Crystal & Symmetry & Case & Theory & Result & measured \\
\hline
Ag2TiS3 & Cmce & - & HSE06 & computed direct band gap 1.25 eV; computed Eg^SOC 0.95 eV & - \\
La2SiO5 & P2_1/c, #14 & - & HSE06 & computed direct band gap 6.30 eV; computed Eg^SOC 6.22 eV & optical gap = 4.94 eV (undoped, indirect Tauc plot, diffuse reflectance) \\
CaTi3O7 & Pnma & - & HSE06 & computed direct band gap 4.64 eV & - \\
Zn3Tl2F8 & C2/m, #12 & - & HSE06 & computed direct band gap 5.28 eV & - \\
Li2GeO3 & C2/c, #15 & - & HSE06 & computed direct band gap 6.65 eV & Li2GeO3 (Cmc21): optical gap = 6.0 eV \\
LiGeO2F & Pnma, #62 & - & r2SCAN+rVV10 & computed direct band gap 4.09 eV & - \\
Th4Y2CaSe12 & P-31m, #162 & - & r2SCAN+rVV10 & computed direct band gap 2.65 eV & - \\
CuAg2PSe4 & P1, #1 & spin-restricted & HSE06+D3 & computed direct band gap 1.73 eV; mass per unit volume 6.01 g/cm^3 & - \\
LiCuCdGeS4 & I-4 & - & HSE06 & computed direct band gap 2.48 eV; computed Eg^SOC 2.47 eV & - \\
SrAgSF & P4/nmm & - & HSE06 & computed direct band gap 2.37 eV; computed Eg^SOC 2.36 eV & - \\
Bi3SbTe6 & P2_1/m, #11 & - & HSE06 & computed direct band gap 1.00 eV & - \\
W2YTlO8 & I-4, #82 & - & HSE06 & computed direct band gap 3.05 eV; computed Eg^SOC 2.86 eV & - \\
BeCd2O3 & Cmc2_1, #36 & - & HSE06 & computed direct band gap 2.41 eV & - \\
Cd2Zn4N3H6F9 & Cmc2_1, #36 & - & HSE06 & computed direct band gap 4.26 eV; computed Eg^SOC 4.23 eV; mass per unit volume 4.08 g/cm^3; decomposition energy (negative if stable) 36 meV per atom & - \\
Be3ZnSe4 & Pm, #6 & - & HSE06 & computed direct band gap 3.94 eV & - \\
zinc-blende InAs & F-43m, #216 & - & HSE06 & computed direct band gap 0.43 eV & band gap = 0.35 eV (zincblende, 300 K) \\
InSiSe3 & P-31m, #162 & - & HSE06 & computed direct band gap 2.11 eV; computed Eg^SOC 1.62 eV & - \\
WMnYNaO6 & P2_1, #4 & - & HSE06 & computed direct band gap 3.55 eV; mass per unit volume 6.25 g/cm^3; decomposition energy (negative if stable) -1 meV per atom & - \\
RbZrAsSe & R3m & - & HSE06 & computed direct band gap 1.66 eV; computed Eg^SOC 0.90 eV & - \\
Mo2O11As2 & P4/n, #85 & - & HSE06 & computed direct band gap 3.45 eV; computed Eg^SOC 3.44 eV & - \\
Na3AsSe3 & P213 & - & HSE06 & computed direct band gap 2.88 eV; computed Eg^SOC 2.75 eV & - \\
BeZnS2 & I-42d, #122 & - & HSE06+D3 & computed direct band gap 4.04 eV; mass per unit volume 3.53 g/cm^3; decomposition energy (negative if stable) 13 meV per atom & - \\
Al2Zn2Se5 & Cc, #9 & - & HSEsol & computed direct band gap 2.93 eV; mass per unit volume 4.59 g/cm^3; decomposition energy (negative if stable) 10 meV per atom & - \\
VS3 & P2_1/m, #11 & - & HSE06 & computed direct band gap 1.84 eV & - \\